Calculated properties

Compound  Symmetry  Functional  Result  lab value
monoclinic Cr3OsO6F2  No. 3  HSE06 hybrid DFT  calculated energy band gap 1.65 eV  -
CoPtGa2O6  R-3m  r²SCAN+U  crystal density 7.55 g/cm3; energy above the lowest-energy combination of other phases 64 meV/atom  -
orthorhombic magnesium scandium sulfide  No. 63  r2SCAN meta-GGA  cell volume per atom 19.6 Å3/atom  MgSc2S4 (Fd-3m): volume = 21.43 Å³/atom (diffraction)
cubic Co6NiGe  No. 225  r2SCAN meta-GGA  E_f 0.05 eV per atom  -
monoclinic CaAl5P3  No. 14  r2SCAN meta-GGA  cell volume per atom 20.4 Å3/atom  -
monoclinic Y2ZrGeTe6  No. 8  r²SCAN+rVV10  E_f -1.12 eV per atom  -
Co5Pt2Ga  Amm2  r2SCAN meta-GGA  largest local moment 2.11 μB; magnetisation μ_0M 1.14 T; unsigned degree of spin polarisation at E_F 57 %; lowest energy among non-FM spin configurations, referenced to FM 84 meV per magnetic atom  -
orthorhombic Bi2IrO5  No. 71  r²SCAN+rVV10  E_f -1.05 eV per atom  -
paramelaconite (Cu4O3)  -  r²SCAN+U  E_f -0.71 eV per atom  -
triclinic Sn2NbSiS6  No. 2  r²SCAN+rVV10  crystal density 3.75 g/cm3; energy above the lowest-energy combination of other phases 49 meV/atom; cohesive energy (E_coh) 4.47 eV per atom  -
SrSc3As3  P3m1  r2SCAN meta-GGA  E_f -1.31 eV per atom  -
rhombohedral HfTi4Mn2(11-26)  No. 166  r2SCAN meta-GGA  workfunction 3.44 eV  -